* As2CaGe [I-42d, tetragonal]: DFT-HSE06 volume 25.7 Å³/atom
* GeSi7 [P-43m, cubic]: DFT-r2SCAN volume 20.4 Å³/atom
* Sc-Mn-Ir compound Sc2Mn3Ir [R-3m, rhombohedral]: SevenNet-l3i5 (machine-learned potential) volume 15.0 Å³/atom
* cesium rubidium lithium telluride (CsRbLi2Te2) [P4mm, tetragonal]: optB88-vdW volume 33.9 Å³/atom
* NaPSSe2 [Immm, orthorhombic]: DFT-PBEsol volume 25.8 Å³/atom
* Ag2C3CuN3SSe2 [Cm, monoclinic]: DFT-PBEsol volume 21.5 Å³/atom
* ScTi3N4 [Pm-3m]: OFR2 volume 9.8 Å³/atom
* Zr-Ti-Ag compound ZrTiAg [I4mm, tetragonal]: DFT-PBEsol volume 18.6 Å³/atom
* NiFe [Cmmm]: DFT-PBEsol volume 10.8 Å³/atom [experimental value: NiFe (P4/mmm): volume 11.49 Å³/atom (diffraction)]
* Hf-Pb compound Hf2Pb [I4/mcm, tetragonal]: DFT-r2SCAN volume 23.0 Å³/atom
* CsIK2O [P4/mmm, tetragonal]: MACE-MPA-0 (machine-learned potential) volume 35.4 Å³/atom
* La-In-Ga-Al compound La2InGa3Al4 [Amm2, orthorhombic], +0.8% strain applied along the [001] axis: DFT-PBEsol volume 20.8 Å³/atom
* EuOCl (europium oxychloride) [R-3m, rhombohedral]: DFT-r2SCAN volume 21.0 Å³/atom [experimental value: EuOCl (P4/nmm): volume 17.54 Å³/atom (diffraction)]
* barium lanthanum palladium antimonide (BaLaPd2Sb2) [P-3m1, trigonal]: vdW-DF3-opt1 volume 27.0 Å³/atom
* Sc-Ti-V-Ni compound Sc4TiVNi6 [C2/m, monoclinic]: DFT-HSE06 volume 14.9 Å³/atom
* rubidium silver chloride (Rb2AgCl7) [I4/mmm, tetragonal]: DFT-PBEsol volume 28.7 Å³/atom
* CsPbAlCl6 [P312]: DFT-r2SCAN volume 34.8 Å³/atom
* Ba-Cu compound BaCu [R-3m, rhombohedral]: DFT-r2SCAN volume 35.8 Å³/atom
* lithium silver bismuth fluoride (Li2AgBiF6) [R3, rhombohedral]: DFT-PBEsol volume 12.0 Å³/atom
* Ca-Li-Al compound Ca3Li2Al [P4/mmm, tetragonal]: BEEF-vdW volume 29.1 Å³/atom
* Sr-Mg-Ag compound SrMgAg [P4/nmm, tetragonal]: r2SCAN+SOC volume 28.6 Å³/atom
* Hf2SSb [R3m, rhombohedral]: OFR2 volume 19.8 Å³/atom
* Ba-Mg compound BaMg [Fd-3m, cubic]: DFT (LDA) volume 32.7 Å³/atom
* CeZrPd2Sb2 [C2/m], -1.5% uniaxial strain along [11-20]: SevenNet-l3i5 (machine-learned potential) volume 22.2 Å³/atom
* NaIrS2 [R-3m]: HISS+SOC volume 17.7 Å³/atom
* lanthanum aluminum lutetium oxide (LaAl2LuO6) [P3m1, trigonal]: MACE-MPA-0 (machine-learned potential) volume 12.8 Å³/atom
* manganese mercury sulfide (MnHgS2) [P3m1, trigonal]: DFT-r2SCAN volume 24.1 Å³/atom
* rock-salt hafnium nitride: MACE-MPA-0 (machine-learned potential) volume 11.6 Å³/atom [experimental value: volume 11.53 Å³/atom (diffraction)]
* Br3Cl5Sr4 [Pm, monoclinic]: DFT (LDA) volume 29.2 Å³/atom
* barium oxide (BaO4) [C2/c, monoclinic]: DFT-HSE06 volume 14.2 Å³/atom
* Ba-Sr-Au compound BaSrAu2 [P4/mmm, tetragonal]: LAK volume 32.2 Å³/atom
* vacancy-ordered double perovskite Cs2PtCl6 [Fm-3m], at 3 GPa: PET-OMat-S (machine-learned potential) volume 27.2 Å³/atom [experimental value: Cs2PtCl6 (Fm-3m) at ambient pressure: volume 29.41 Å³/atom (diffraction)]